DFT results

According to DFT-PBEsol, Al₃B₃As₄Sb₂ [P3m1] has an enthalpy of formation of 0.14 eV atom⁻¹.
According to PET-OMat-S (machine-learned potential), HfZr2Zn3 [P4/mmm] has an enthalpy of formation of -0.26 eV atom⁻¹.
Experiment gives Pt2Al (Pmma) a formation enthalpy of -264 kJ/mol (quoted from the de Boer 1988 and Pretorius 1991 compilations). At the DFT-PBEsol level, Pt₂Al [Pnma] shows an enthalpy of formation of -0.86 eV atom⁻¹.
At the r2SCAN+rVV10 level, TaSnPtS₆ [Cm] shows an enthalpy of formation of -0.72 eV atom⁻¹.
According to DFT (r2SCAN), PtAu4Ag [Cmc21] has an enthalpy of formation of -0.01 eV atom⁻¹.
At the r2SCAN+rVV10 level, CaVCrB₆ [Imm2] shows an enthalpy of formation of -0.53 eV atom⁻¹.
According to DFT (LDA), Sr₄Pt₂Au [R3̄m] (remark: doubtful: it includes the strain energy of another functional's geometry) has an enthalpy of formation of -0.66 eV atom⁻¹.
At the PET-MAD-S 1.6 (machine-learned potential) level, Sn2STe [Pmc21] shows an enthalpy of formation of -0.35 eV atom⁻¹.
At the PET-OMAD-S (machine-learned potential) level, In₅PAsSb₃ [Imm2] shows an enthalpy of formation of -0.10 eV atom⁻¹.
According to hybrid DFT (HSE06), Cu₃AgGa₂Al₂Te₈ [C2] has an enthalpy of formation of -0.45 eV atom⁻¹.
According to optB88-vdW, Ni₄CoAu₂In₃ [Pm] (remark: doubtful: it includes the strain energy of another functional's geometry) has an enthalpy of formation of 0.05 eV atom⁻¹.
At the DFT (LDA) level, ScAlCl₆ [R3] (remark: doubtful: it includes the strain energy of another functional's geometry) shows an enthalpy of formation of -2.06 eV atom⁻¹.
According to WC, In2TeS5 [P1] (remark: doubtful: it includes the strain energy of another functional's geometry) has an enthalpy of formation of -0.27 eV atom⁻¹.
At the BEEF-vdW level, Si₄C [I4₁/amd] (remark: doubtful: it includes the strain energy of another functional's geometry) shows an enthalpy of formation of 0.25 eV atom⁻¹.
According to mBEEF, La2Pd2Al3GaGe2 [C2] (remark: doubtful: it includes the strain energy of another functional's geometry) has an enthalpy of formation of -0.81 eV atom⁻¹.
At the WC level, Pt₅AgZn₆ [Cmmm] (remark: doubtful: it includes the strain energy of another functional's geometry) shows an enthalpy of formation of -0.48 eV atom⁻¹.
According to r2SCAN+D3(BJ)-ATM, ZrGeSeTe₃ [Cmc2₁] (remark: doubtful: it includes the strain energy of another functional's geometry) has an enthalpy of formation of -0.70 eV atom⁻¹.
According to DFT (r2SCAN), Sn3SiGe [R3m] has an enthalpy of formation of 0.10 eV atom⁻¹.
At the r2SCAN+SOC level, TaNb₄CN₄ [I4mm] (remark: doubtful: it includes the strain energy of another functional's geometry) shows an enthalpy of formation of -1.04 eV atom⁻¹.
According to hybrid DFT (HSE06), rock-salt YS [Fm3̄m] (remark: doubtful: it includes the strain energy of another functional's geometry) has an enthalpy of formation of -2.21 eV atom⁻¹.
According to r2SCAN+rVV10, a two-dimensional (2D) nanosheet of YSiTe₃ [P3̄1m] (1L) (remark: doubtful: it includes the strain energy of another functional's geometry) has an enthalpy of formation of -0.84 eV atom⁻¹.
At the DFT (LDA) level, Hf₃S₂SeTe₃ [P31m] (remark: doubtful: it includes the strain energy of another functional's geometry) shows an enthalpy of formation of -1.17 eV atom⁻¹.
At the DFT-PBEsol level, La4SeS3O4 [Cm] shows an enthalpy of formation of -2.71 eV atom⁻¹.
According to SevenNet-0+D3(BJ) (machine-learned potential), a sheet of In3GaSe2S2 [Pm] (1 layer) has an enthalpy of formation of -0.50 eV atom⁻¹.
According to r2SCAN-L, Ti2RhS4 [C2/m] (remark: doubtful: it includes the strain energy of another functional's geometry) has an enthalpy of formation of -1.29 eV atom⁻¹.
At the MACE-MPA-0 (machine-learned potential) level, Cu₄CrFeSi₂Se₈ [Amm2] shows an enthalpy of formation of -0.26 eV atom⁻¹.
At the DFT-PBEsol level, W₈Cr [I4/mmm] shows an enthalpy of formation of 0.04 eV atom⁻¹.
According to BEEF-vdW, Pt₂AgIrCu₄Al₁₂ [Cm] (remark: doubtful: it includes the strain energy of another functional's geometry) has an enthalpy of formation of -0.40 eV atom⁻¹.
At the MACE-MPA-0 (machine-learned potential) level, Ni₈ZnSi₂ [Immm] shows an enthalpy of formation of -0.33 eV atom⁻¹.
At the DFT-PBEsol level, MnRh₂Pd₆ [C2/m] (remark: not the ground state) shows an enthalpy of formation of -0.02 eV atom⁻¹.
According to hybrid DFT (HSE06), Cd₂OSe [I4̄2d] has an enthalpy of formation of -0.84 eV atom⁻¹.
According to MACE-MPA-0 (machine-learned potential), Fe₃WB₄ [Pc] has an enthalpy of formation of -0.28 eV atom⁻¹.